Computed values

compound & symmetry & system & measured & theory & result \\
\hline
barium strontium hafnium oxide BaSrHf2O6 & P4/mmm, No. 123 & - & - & HSE06@PBE & calculated smallest direct gap 5.707 eV \\
potassium lithium scandium bromide K2LiScBr6 & I4/m, No. 87 & ε_biax = +1.5% in the (001) plane, all other strains zero & - & r2SCAN0 & calculated smallest direct gap 5.584 eV \\
ZnS (zinc monosulfide) & P6_3mc, No. 186 & under an applied pressure of 10 GPa & ZnS (sphalerite, F-43m) at ambient pressure: band gap = 3.6 eV & GLLB-SC & calculated smallest direct gap 4.171 eV \\
Ag2CdZn3Ga2S8 & P1, No. 1 & under an applied pressure of 2 GPa & - & r2SCAN & calculated smallest direct gap 2.087 eV \\
SnS2 (stannic sulfide) & Fd-3m, No. 227 & - & SnS2 (CdI2 type (C6), P-3m1): smallest direct gap = 2.88 eV (direct transition, optical absorption) & r2SCAN & calculated smallest direct gap 1.615 eV \\
Hg2CdSeTe2 & P3m1, No. 156 & keeping the Hg2ZnSeTe2 lattice & - & PBE0 & calculated smallest direct gap 0.838 eV \\
gold aluminum tin selenide AuAlSnSe4 & I-4, No. 82 & - & - & TASK & calculated smallest direct gap 1.457 eV \\
Al4Se4TeS & Pmm2 & +3% biaxial strain in the (100) plane, other dimensions held & - & mBJ & calculated smallest direct gap 3.070 eV \\
C6N4 & P21/c & - & - & LDA & calculated smallest direct gap 2.303 eV \\
YSeF (yttrium selenide fluoride) & C2/m, No. 12 & - & - & HSE06+D3(BJ) & calculated smallest direct gap 3.350 eV; hole mass (harmonic mean over directions) 0.793 m_e \\
lead tin sulfide Pb3SnS4 & C2/c, No. 15 & -1.5% uniaxial strain parallel to [001] & - & HSE03 & calculated smallest direct gap 0.221 eV \\
BaPbScNbO6 & R3 & - & - & PBEsol & calculated smallest direct gap 2.854 eV \\
stannite CZGeSe & I-42m, No. 121 & +2% uniaxial strain parallel to [110] & unstrained Cu2ZnGeSe4 (I-4): band gap = 1.38 eV (powder, diffuse reflectance) & HSE06 & calculated smallest direct gap 0.803 eV; energy relative to the unstrained cell 2.206 meV/atom; uniaxial stress, positive in tension 1.602 GPa \\
SiAsH6F & R3m, No. 160 & - & - & rev-vdW-DF2 & calculated smallest direct gap 4.504 eV \\
Cd5ZnS3Se3 & P3m1, No. 156 & ε_biax = -2.25% in the (10-10) plane, all other strains zero & - & HSE06@PBE & calculated smallest direct gap 1.609 eV \\
CaTiCl6 & R-3 & - & - & LDA & calculated smallest direct gap 1.948 eV \\
GeC (germanium carbide) & P3m1, No. 156 & - & - & HSE06@PBE & calculated smallest direct gap 4.167 eV \\
Al2ClBr5 & Pm, No. 6 & - & - & HSE06+D3 & calculated smallest direct gap 5.454 eV \\
FeSbSe & P2_1/c, No. 14 & ε_biax = +2.4% in the (001) plane, all other strains zero & - & HSE06 & calculated smallest direct gap 1.417 eV; energy relative to the unstrained cell 17.58 meV/atom; mean in-plane stress, positive in tension 6.327 GPa \\
Na2Al2SeS3 & C2 & - & - & HSE06 & calculated smallest direct gap 4.476 eV; hole mass (harmonic mean over directions) 1.576 m_e \\
lithium zinc oxide Li10Zn4O9 & P4_2/nmc, No. 137 & +1.5% biaxial strain parallel to (001) & - & DD-RSH-CAM & calculated smallest direct gap 6.061 eV \\
cadmium indium aluminum selenide CdInAlSe4 & I-4, No. 82 & keeping the MgInAlSe4 lattice & - & CAM-B3LYP & calculated smallest direct gap 4.876 eV \\
Al3TeSe2 & C2/m, No. 12 & keeping the Ga3TeSe2 lattice & - & HSE06+D3 & calculated smallest direct gap 2.464 eV \\
Hf2Zr2S7Se & P3m1 & +2% uniaxial strain along [0001], other dimensions held & - & rev-vdW-DF2 & calculated smallest direct gap 0.964 eV \\